First-principles data

Crystal; Symmetry; System; Theory; Remark; Result; expt.
Cu3AsTe4; No. 6; -; HSE06; doubtful: it includes the strain energy of another functional's geometry; enthalpy of formation -0.04 eV per atom; -
As8SeS5Te6; No. 6; -; vdW-DF-cx; -; CBM effective mass 0.19 mₑ; -
ZrSPo; No. 62; +1% [100] uniaxial strain; r2SCAN+D3(BJ); -; "strain energy 0.734 meV per atom; uniaxial stress σ (positive in tension) 0.805 GPa"; -
Lu2Si2O7; C2/m; -; r2SCAN+rVV10+SOC; -; mean atomic volume 12.4 A^3/atom; volume 12.51 Å³/atom (293 K, diffraction)
Hg2RhAl3; R-3m; at 10 GPa; BLYP; -; mean atomic volume 17.5 A^3/atom; -
AlBN2; No. 156; -; r²SCAN; -; CBM effective mass 0.49 mₑ; -
Ba3Mn2FeO9; No. 156; -; PBEsol; -; magnetic moment 0.27 μB/atom; -
V3Re4Si; No. 47; -; PBEsol; -; mean atomic volume 13.4 A^3/atom; -